{"compound": "CrB-type ZrPt", "method": "PET-OMATPES (a learned potential that was trained on r2SCAN), at its own relaxed structure and not DFT's", "volume [Å³/atom]": 19.1, "experiment": "ZrPt (Pm-3m): volume = 18.13 Å³/atom (diffraction)"}
{"compound": "gillespite I (BaFeSi₄O₁₀)", "method": "MS2", "volume [Å³/atom]": 14.4, "experiment": "volume = 14.19 Å³/atom (diffraction)"}
{"compound": "Sr(N3)2", "space_group": "Fddd", "method": "HSEsol", "volume [Å³/atom]": 14.5}
{"compound": "zinc-blende copper monobromide", "method": "SCAN", "volume [Å³/atom]": 22.4, "experiment": "volume = 23.09 Å³/atom (diffraction)"}
{"compound": "monoclinic KSb₅S₈", "space_group": "Pc", "method": "r2SCAN+rVV10", "volume [Å³/atom]": 25.8}
{"compound": "cubic antimony sesquioxide", "method": "r2SCAN+D3", "volume [Å³/atom]": 17.2, "experiment": "volume = 17.17 Å³/atom (diffraction)"}
{"compound": "monticellite (CaMgSiO4)", "space_group": "Pnma", "method": "LAK", "volume [Å³/atom]": 12.2, "experiment": "volume = 12.20 Å³/atom (diffraction)"}
{"compound": "trigonal RbFeMo₂O₈ (rubidium iron molybdate)", "space_group": "P3̄m1", "method": "HSE06+D3", "remark": "D3 may have made this false", "volume [Å³/atom]": 17.0}
{"compound": "orthorhombic CaMgSi (calcium magnesium silicide)", "space_group": "Pnma", "method": "SCAN", "volume [Å³/atom]": 22.6, "experiment": "volume = 22.68 Å³/atom (100 K, diffraction)"}
{"compound": "RbBiGeS4", "space_group": "P21/c", "method": "revTPSS", "volume [Å³/atom]": 27.9, "experiment": "volume = 27.41 Å³/atom (153 K, diffraction)"}
{"compound": "monoclinic EuPO₄ (europium orthophosphate)", "space_group": "P2₁/c", "method": "HSEsol", "volume [Å³/atom]": 11.5, "experiment": "volume = 11.73 Å³/atom (diffraction)"}
{"compound": "tetragonal Ba₉SrTi₁₀O₃₀", "space_group": "P4", "method": "revPBE", "volume [Å³/atom]": 13.8}